DFT results

monoclinic Cr₂CaSe₄ (P2/m, #10), neutral point defect V(Se) (3-fold site), 28-atom supercell by HSE06 (remark: doubtful) => calculated largest gap near EF 0.683 eV
VFe4Ga3 (I4/mmm) by r2SCAN (remark: doubtful) => DOS near EF (about ±0.4 eV) 0.806 states/eV per atom, spin polarisation of the electronic states near the Fermi level -44.42 %, largest local spin magnetic moment μ_spin 2.023 μB
orthorhombic Co₃Fe₂Mn₂ (100) surface (Imm2, #44), film thickness 3.6 Å by r2SCAN (remark: doubtful) => work function 4.01 eV
MgLaY, (100) film, about 8 Å thick by HSE06 => calculated VBM–CBM gap 0.00 eV
hexagonal Ca₂Sr₃Sb₃ (P6₃/mcm, #193), neutral point defect Sr(Ca), pure-element reservoirs, 32-atom supercell by r²SCAN-L (remark: doubtful: it includes the strain energy of another functional's geometry) => energy of formation -0.08 eV
tetragonal AlPd₃Sr₂Si₄ (P4̄m2, #115), neutral point defect Alᵢ, pure-element reservoirs, 30-atom supercell by r2SCAN (remark: doubtful: the cell, or its vacuum, may be too small for this result) => energy of formation 1.57 eV
HfZr4C4N (I4/mmm) by HISS => calculated VBM–CBM gap 0.00 eV
monoclinic ScY₂C (C2/c, #15) by PBEsol (remark: doubtful: it relaxed to a cell whose proportions differ from the given one's by over 8%) => calculated VBM–CBM gap 0.00 eV
tetragonal Sc₂YN₃ (P4/nmm, #129) by HSE06 => calculated VBM–CBM gap 0.99 eV
MgLa2 (Cmcm) by SCAN+rVV10 => DOS near EF (about ±0.2 eV) 1.153 states/eV per atom
monoclinic Tl₃AgTe₂ (P2₁/c, #14) by PET-OMAD-S (machine-learned potential) => atomic volume 29.6 Å³ per atom; vs measured: volume = 30.15 Å³/atom (diffraction)
trigonal Al₄CuAg (P3m1, #156), neutral point defect Al(Cu), 24-atom supercell by OFR2 => DOS near EF (about ±0.4 eV) 0.296 states/eV per atom